compound & space group & case & observed & functional & cell volume per atom [Å³ per atom] \\
\hline
antiperovskite Sc$_3$InN & Pm$\bar{3}$m, #221 & - & volume = 17.60 Å³/atom (diffraction) & DFT (PBEsol) & 17.2 \\
Hf$_2$RuC & P6$_3$/mmc, #194 & - & - & MACE-MPA-0 (machine-learned potential) & 15.2 \\
body-centered cubic vanadium & - & at 12 GPa & V (Im-3m) at ambient pressure: volume = 13.89 Å³/atom (diffraction) & PET-OMat-S (machine-learned potential) & 12.6 \\
rutile-type ruthenium oxide & - & (001) biaxial strain, ε = +1% & unstrained RuO2 (P42/mnm): volume = 10.45 Å³/atom (diffraction) & MACE-MPA-0 (machine-learned potential) & 11.1 \\
CaZn5 & P6/mmm & - & - & PET-OMAD-S (machine-learned potential) & 16.7 \\
Li & Im-3m & at 2 GPa & Li (Im-3m) at ambient pressure: volume = 21.61 Å³/atom (293 K, diffraction) & DFT (PBE) & 18.0 \\
hcp lanthanum & P6$_3$/mmc, #194 & at 8 GPa & La (Fm-3m) at ambient pressure: volume = 37.30 Å³/atom (diffraction) & DFT (PBEsol) & 27.3 \\
sinoite (disilicon dinitride oxide) & - & at 3 GPa & Si2N2O (Cmc21) at ambient pressure: volume = 11.70 Å³/atom (diffraction) & DFT-LDA & 11.5 \\
rutile-type silicon dioxide & - & - & volume = 7.75 Å³/atom (diffraction) & BKS (force field) & 7.6 \\
TaNb2C3 & P-3m1 & - & - & DFT (PBEsol) & 11.0 \\
zincblende cadmium selenide & F$\bar{4}$3m, #216 & at 2 GPa & CdSe (P63mc) at ambient pressure: volume = 28.05 Å³/atom (diffraction) & Stillinger-Weber (force field) & 26.7 \\
hexagonal gallium(III) nitride & - & at 3 GPa & GaN (P63mc) at ambient pressure: volume = 11.52 Å³/atom (diffraction) & AM05 & 11.2 \\
Ni3CdN & Pm-3m & +1% biaxial strain in the (001) plane & unstrained Ni3CdN (Pm-3m): volume = 11.40 Å³/atom (diffraction) & SevenNet-l3i5 (machine-learned potential) & 11.5 \\
epsilon-hafnium dihydride & I4/mmm, #139 & - & volume = 8.79 Å³/atom (diffraction) & PET-OMAD-S (machine-learned potential) & 8.5 \\
B1 strontium telluride & - & at 1 GPa & - & PET-OMAD-S (machine-learned potential) & 35.0 \\
zinc-blende BP & F-43m & -0.5% uniaxial strain along [111] & unstrained BP (F-43m): volume = 11.77 Å³/atom (diffraction) & DFT (PBEsol) & 11.5 \\
nickel trialuminide & R$\bar{3}$m, #166 & - & - & DFT (PBEsol) & 14.2 \\
zinc silicon nitride & R$\bar{3}$m, #166 & (0001) biaxial strain, ε = +0.8% & - & DFT (PBE) & 8.9 \\
CsCl-type MgPd & Pm$\bar{3}$m, #221 & - & volume = 15.19 Å³/atom (diffraction) & DFT (r2SCAN) & 15.7 \\
Rb & I4/mmm & - & Rb (Im-3m): volume = 88.14 Å³/atom (77 K, diffraction) & PBEsol+D3(BJ) & 78.8 \\
GeSi$_3$ & P3m1, #156 & uniaxially strained by -1% along [0001] & - & Tersoff (force field) & 20.5 \\
NaNCO & R3m, #160 & at 5 GPa & NaNCO (R3m) at ambient pressure: volume = 13.93 Å³/atom (diffraction) & PET-MAD-S 1.6 (machine-learned potential) & 12.1 \\
SiGe & R$\bar{3}$m, #166 & - & - & PET-OMAD-S (machine-learned potential) & 21.3 \\
HfNb$_3$C$_4$ & Pm$\bar{3}$m, #221 & - & - & DFT (PBE) & 11.5 \\
PbCdSe$_2$ & R$\bar{3}$m, #166 & - & - & DFT-LDA & 24.4 \\
B$_2$NP & P3m1, #156 & - & - & PET-OMAD-S (machine-learned potential) & 8.7 \\
Al$_2$BN$_3$ & I$\bar{4}$m2, #119 & - & - & PET-OMat-S (machine-learned potential) & 9.0 \\
YPt2 & Fd-3m & - & volume = 18.12 Å³/atom (diffraction) & DFT (PBE) & 18.9 \\
CoGe & Pm-3m & - & - & AM05 & 11.9 \\
Pt$_3$Au & Pm$\bar{3}$m, #221 & - & - & DFT (PBE) & 16.1 \\
WZ aluminum arsenide & - & - & AlAs (F-43m): volume = 22.67 Å³/atom (diffraction) & DFT (r2SCAN) & 22.9 \\
MgZn$_2$Te$_3$ & I$\bar{4}$m2, #119 & - & - & DFT (PBE) & 31.0 \\